Calculated properties

Compound & Space group & Case & Functional & Volume [Å^3/atom] & observed \\
\hline
TaCoNiGa & F-43m & - & DFT-PBEsol & 12.7 & - \\
orthorhombic HgTe & Pnma, orthorhombic & - & optB88-vdW & 33.6 & HgTe (F-43m): volume 33.50 Å³/atom (diffraction) \\
trigonal Ti$_{3}$Pt$_{2}$NiSi$_{3}$ & P3m1, trigonal & +2% uniaxial strain along [11-20] & DFT-PBEsol & 15.9 & - \\
orthorhombic ScCu$_{3}$O$_{6}$ & Cmmm, orthorhombic & -0.5% uniaxial strain along [010] & DFT-PBEsol & 10.1 & - \\
rhombohedral Ca$_{2}$SnI$_{6}$ & R$\bar{3}$m, rhombohedral & - & r2SCAN+rVV10 & 40.7 & - \\
monoclinic V$_{5}$Co$_{7}$ & C2/m, monoclinic & - & PET-OMat-S (machine-learned potential) & 11.5 & - \\
NiAgCu2 & P2/m & -1% biaxial strain in the (100) plane & SCAN & 12.3 & - \\
monoclinic HfAu$_{4}$Hg & C2/m, monoclinic & - & DFT-PBEsol & 18.3 & - \\
tetragonal Co$_{4}$IrRhSi$_{2}$ & P$\bar{4}$m2, tetragonal & - & DFT-PBEsol & 11.6 & - \\
PdAu3Sn6 & P3m1 & -0.8% biaxial strain in the (0001) plane & DFT-r2SCAN & 23.5 & - \\
cubic ReO3 & Pm-3m & - & SG4 & 13.4 & volume 13.02 Å³/atom (diffraction) \\
Au2Pb3 & P63/mmc & -0.5% biaxial strain in the (0001) plane & vdW-DF & 29.9 & - \\
triclinic CsRb$_{3}$Cd$_{4}$O$_{2}$Te$_{4}$ & P1, triclinic & - & DFT-PBEsol & 30.7 & - \\
alpha-Sr$_{2}$VO$_{4}$ & I4/mmm, tetragonal & - & DFT-r2SCAN & 13.1 & volume 13.22 Å³/atom (diffraction) \\
Ag4SeF2 & I4/mmm & - & DFT-PBEsol & 20.1 & - \\
rhombohedral CaS$_{2}$C$_{2}$O$_{6}$Cl$_{6}$ & R$\bar{3}$, rhombohedral & - & rev-vdW-DF2 & 18.4 & - \\
In8As7Sb & P-4m2 & +1.2% biaxial strain in the (001) plane & DFT-r2SCAN & 29.6 & - \\
trigonal GeSnC$_{2}$ & P3m1, trigonal & - & DFT-r2SCAN & 14.6 & - \\
tetragonal Y$_{3}$RhZn$_{2}$ & P4/mmm, tetragonal & - & DFT-PBEsol & 20.9 & - \\
FeNi2Ga & P4/mmm & at 7.5 GPa & rVV10 & 11.5 & - \\
rhombohedral Ca$_{3}$MgC$_{4}$N$_{8}$ & R$\bar{3}$m, rhombohedral & - & DFT (LDA) & 13.0 & - \\
tetragonal Pd$_{5}$PbAs & P4/mmm, tetragonal & -1.6% biaxial strain in the (001) plane & DFT (LDA) & 15.8 & - \\
triclinic C$_{23}$H$_{11}$F$_{5}$O$_{2}$S$_{2}$ & P$\bar{1}$, triclinic & - & rVV10 & 10.5 & volume 11.21 Å³/atom (293 K, diffraction) \\
monoclinic FeCo$_{2}$Pt$_{4}$Ni & P2/m, monoclinic & - & DFT-PBEsol & 13.0 & - \\